DFT results

Nb2LiNaO6 (#146)
functional: PBE0@PBE
calculated lowest direct band-gap energy E_dir: 5.860 eV

Hg2MgSTe2 (Imm2), +2% uniaxial strain along [100], other dimensions held
functional: PBEsol
E_strain: 2.694 meV atom⁻¹
uniaxial stress (tension positive): 1.433 GPa

Hf2PbBaO6 (#123)
functional: PBE
calculated lowest direct band-gap energy E_dir: 3.641 eV

PtWS2Se2 (#12)
functional: r2SCAN+rVV10
cell parameter a: 12.56 Å
cell parameter along the b axis: 3.484 Å
c-axis lattice parameter: 6.315 Å
volumetric mass density: 8.069 g cm⁻³
⟨dNN⟩: 2.441 Å
β angle of the conventional unit cell: 116.5 °

NiCrSb (#189)
functional: PBEsol
cell parameter a: 6.445 Å
c-axis lattice parameter: 3.876 Å
volumetric mass density: 8.305 g cm⁻³
⟨dNN⟩: 2.551 Å
distance from antimony to the closest atom in its first coordination shell: 2.473 Å
longest Sb–neighbour distance in the first coordination sphere: 2.738 Å

ThAl2 (P6/mmm), +2.4% uniaxial strain along [0001]
functional: r2SCAN+rVV10
density of electronic states g(E) within roughly 0.2 eV on either side of the Fermi level: 0.194 states/eV per atom

triclinic V2NiO6
functional: r2SCAN
net magnetization: 0.2 μB/atom

Na6AsBi (#187)
functional: revPBE
calculated E_gap: 0.0 eV

Ga3LuO6 (#8), +2.4% biaxial strain in the (010) plane
functional: PBE
longest Lu–neighbour distance in the first coordination sphere: 2.286 Å
(010) out-of-plane strain: -1.256 %

TiSiO4 (#113)
functional: LDA
hole conductivity effective mass (directional harmonic mean): 1.846 m0

Ca2SeSO6 (#31)
functional: PBE
longest Se–neighbour distance in the first coordination sphere: 1.727 Å

WSeTe, isolated sheet, +1% biaxial strain in its plane
functional: PBE
⟨dNN⟩: 2.629 Å
thickness excluding van der Waals radii: 3.479 Å
distance from tungsten to the closest atom in its first coordination shell: 2.573 Å
longest W–neighbour distance in the first coordination sphere: 2.741 Å

MnFe2Pt4Pd5 (Pmmm)
functional: LAK
net magnetization: 1.2 μB/atom

NbSe2, isolated sheet, +2.4% biaxial strain in its plane
functional: RPBE
density of electronic states g(E) within roughly 0.2 eV on either side of the Fermi level: 1.000 states/eV per atom
E_strain: 13.97 meV atom⁻¹
average in-plane stress (tensile positive): 2.455 N/m

Cd2B2O5 (#2), +1.5% biaxial strain in the (010) plane
functional: PBE
longest Cd–neighbour distance in the first coordination sphere: 2.628 Å
(010) out-of-plane strain: -1.664 %

In3AlSc2Y2N8 (#3)
functional: r2SCAN
calculated lowest direct band-gap energy E_dir: 1.530 eV

Co7Mn (#123), +4.5% uniaxial strain along [100]
functional: PBEsol
remark: doubtful
density of electronic states g(E) within roughly 0.2 eV on either side of the Fermi level: 1.544 states/eV per atom
spin polarization P close to the Fermi level: -21.41 %
max. atomic spin moment ms: 1.835 Bohr magnetons
E_strain: 12.56 meV atom⁻¹

ReO3-type WO3
functional: LDA
remark: without LO-TO splitting
highest-frequency Γ mode without LO–TO splitting: 574 cm^-1

Ge7C (P-43m)
functional: GFN1-xTB (tight binding)
volume: 21 Å³ per atom

NbN (#225)
functional: LDA
density of electronic states g(E) within roughly 0.2 eV on either side of the Fermi level: 0.426 states/eV per atom
avg. Fermi velocity vF: 9.121 10⁵ m/s
G_VRH: 143.9 GPa
Young's modulus (Voigt–Reuss–Hill average): 380.0 GPa
c11: 755.2 GPa
c12: 150.8 GPa
experimental value: shear modulus 165 GPa (Voigt average of elastic constants measured by neutron scattering), Young's modulus 400 GPa (sound velocity), C11 608 GPa (295 K, neutron scattering), C12 134 GPa (295 K, neutron scattering)

CuPt (#221)
functional: PW91
density of electronic states g(E) within roughly 0.2 eV on either side of the Fermi level: 1.011 states/eV per atom
avg. Fermi velocity vF: 3.152 10⁵ m/s
total-energy difference E − E_Cmmm: -11.00 meV atom⁻¹

ZrSiS (#129)
functional: optB88-vdW
volume: 17 Å³ per atom
experimental value: volume 16.86 Å³/atom (diffraction)

MgY2Ge2 (P4/mbm)
functional: LDA (VWN)
density of electronic states g(E) within roughly 0.2 eV on either side of the Fermi level: 0.293 states/eV per atom

Mg2Cd3Zn3O8 (P3m1)
functional: PBE0@PBE
calculated E_gap: 2.4 eV